Calculated properties

crystal  space group  system  measured  method  remark  calculated E_g [eV]
pyrite-type PdSb₂  -  on the lattice of AuSb2  unstrained PdSb2 (Pa-3): band gap 0 eV (a metal, no gap)  LDA  -  0.0
ordered In₀.₅Ga₀.₅N  #115  -2% biaxial strain in the (110) plane  In0.5Ga0.5N (alloy, wurtzite, P63mc): band gap 1.75 eV (film, 295 K, optical absorption)  PBEsol  -  0.3
Mo₂CSi  #187  -  -  LDA  -  0.0
α-MgH₂  #136  +1% uniaxial strain along [110], other dimensions held  -  PBE0  -  5.5
marcasite-type RuAs₂  -  -1.5% biaxial strain in the (100) plane  unstrained RuAs2 (Pnnm): band gap 0.8 eV  HSE06@PBE  doubtful: the step to a band edge, which was taken from another method's bands, may not hold here  0.9
Na₂BrF  #123  -  -  r²SCAN  -  5.4
TiSiC₂  #160  -0.75% biaxial strain in the (0001) plane  -  GW (G₀W₀@PBE)  -  1.7
half-Heusler HfPtGe  -  +1% biaxial strain in the (110) plane  -  HSE06@PBE  -  1.2
2H-ZnS  -  -  band gap 3.91 eV (2H, 2 K, gap at Gamma)  HSE06@PBE  -  3.5
AlBP₂  #115  -  -  SCAN  -  0.9
ordered Rb₀.₇₅K₀.₂₅H  #221  -  -  HSE06@PBE  -  3.5
Ti₂AgAl  #156  -  -  PBE+rVV10L  -  0.0